According to GW (G0W0 from PBE), HfSSe (space group C2/m, #12) has a calculated E_g^dir of 1.400 eV.
According to DFT (LDA), K2PdF6 (space group Fm-3m) has a calculated E_g^dir of 2.158 eV.
Experimentally, BP (F-43m) has a smallest direct gap of 4.25 eV (film, photo- and electroreflectance). At the HSE06@PBE level, wurtzite BP (-2% biaxial strain in the (0001) plane) shows a calculated E_g^dir of 3.687 eV.
At the HSEsol level, Sn9Si3O16 (space group C222, #21) shows a calculated E_g^dir of 1.951 eV.
At the PBE0@PBE level, SiGe3C4 (space group P-43m, #215) shows a calculated E_g^dir of 3.134 eV.
At the TPSS level, ScGa3O6 (space group P-3m1, #164) shows a calculated E_g^dir of 2.259 eV.
According to DFT-PBEsol, BaCaZr2O6 (space group Amm2, #38) (on the lattice of BaSrZr2O6) has a calculated E_g^dir of 3.654 eV.
Experimentally, AgInTe2 (I-42d) at ambient pressure has a smallest direct gap of 1.12 eV (300 K, absorption). At the DFT-r2SCAN level, AgInTe2 (space group P-4m2, #115) (at 1 GPa) shows a calculated E_g^dir of 0.195 eV.